## As2 Br2 Hg3 (P-1)
r²SCAN+D3(BJ) results
volume per atom: 30.0 Å^3/atom

## Cu4 Ge2 Ti3 (P-62m)
MACE-MPA-0 (machine-learned potential) results
volume per atom: 14.3 Å^3/atom

## C1 Ti1 Zr3 (Pm-3m)
SevenNet-l3i5 (machine-learned potential) results
aggregate compressional wave velocity VP: 5.851 km s⁻¹
isotropic aggregate VS: 2.764 km s⁻¹
Debye temperature from elastic constants: 345.1 K

## BaCuSnSb (Cmcm)
r²SCAN results
calculated electronic band gap: 0.00 eV

## Al2 Ba1 O9 Sr2 Zr1 (P-3m1)
MS1 results
calculated electronic band gap: 0.00 eV

## Cu2 In1 Sc1 (Immm)
HSE results
calculated electronic band gap: 0.00 eV

## Ag1 Mg1 Na1 S4 Sn1 (I-4)
DD-RSH-CAM results
calculated direct gap Eg,dir: 3.332 eV

## Hf1 S8 V2 W1 (Pmm2)
rVV10 results
lowest zone-center optical phonon frequency (negative if imaginary): 21.71 1/cm

## Cd1 Cs1 Li1 S2 (I-4m2)
GGA-PBEsol results
reciprocal of the direction-averaged inverse hole effective mass: 0.696 mₑ
Hill-averaged shear modulus GH: 16.88 GPa
Hill Young's modulus EH: 42.14 GPa
C11: 63.42 GPa
C12: 11.49 GPa

## RuPt (P4/mmm)
GAM results
volume per atom: 14.7 Å^3/atom

## Nb1 O6 Pb2 Ti1 (P4/mmm), +2% biaxial strain in the (001) plane, other dimensions held
HSE results
density of states within about 0.2 eV of the Fermi energy: 0.219 states/eV per atom
E(ε) − E(0): 13.82 meV/atom
mean in-plane stress (negative in compression): 8.296 GPa

## SnB2TiO6 (R-3), -0.8% biaxial strain in the (11-20) plane
r²SCAN results
lowest zone-center optical phonon frequency (negative if imaginary): -66.57 1/cm
mean electronic dielectric constant ε∞: 5.402
n_avg (long-wavelength limit, mean over directions): 2.324

## delafossite PdCoO2 (R-3m), +1.6% biaxial strain in the (10-10) plane
PET-OMat-S (machine-learned potential) results
lowest zone-center optical phonon frequency (negative if imaginary): 152.4 1/cm

## Al1 Ni2 (Cmc21), at 10 GPa
GGA-PBEsol results
volume per atom: 11.0 Å^3/atom

## Au5 Ta1 (P-62m)
N12 results
density of states within about 0.2 eV of the Fermi energy: 0.397 states/eV per atom

## layered LiCoO2
SCAN0 results
calculated electronic band gap: 5.81 eV

## ordered Ga2Te1.5Se1.5 (P1), at 2 GPa
GGA-PBEsol results
volume per atom: 26.1 Å^3/atom

## AuAlS2 (P2/c), +1.5% uniaxial strain along [001]
HSE results
calculated direct gap Eg,dir: 2.337 eV
E(ε) − E(0): 1.528 meV/atom
axial stress under uniaxial loading (tensile positive): 1.715 GPa

## Nb1 O4 Y1 (P2/c), at 2.5 GPa
HSE results
calculated direct gap Eg,dir: 5.346 eV
observed: Nb1 O4 Y1 (C2/c) at ambient pressure: band gap = 4.4 eV (transmittance)

## Bi1 Cs1 K2 (Fm-3m)
TM results
volume per atom: 41.0 Å^3/atom

## ZrTi3Te8 (R-3m), -1.5% uniaxial strain along [1-100]
r²SCAN+D3(BJ) results
unit-cell parameter a: 7.550 angstrom
lattice parameter c: 20.77 angstrom
density ρ: 6.043 g cm⁻³
mean nearest-neighbour (NN) spacing: 2.778 angstrom
minimum distance from Te to its nearest neighbors: 2.763 angstrom
distance from Te to its farthest first-shell neighbor: 2.864 angstrom

## Au2 Ni1 Zn1 (Pmmm)
HSE results
compression modulus: 147 GPa

## Br2 F1 H1 Rb4 (P2/m)
r²SCAN results
remark: without LO-TO splitting
maximum zone-center phonon frequency (no LO-TO splitting): 558 1/cm

## Bi2 Ge1 S4 (R-3m), at 1.5 GPa
MS-PBEl results
calculated direct gap Eg,dir: 0.755 eV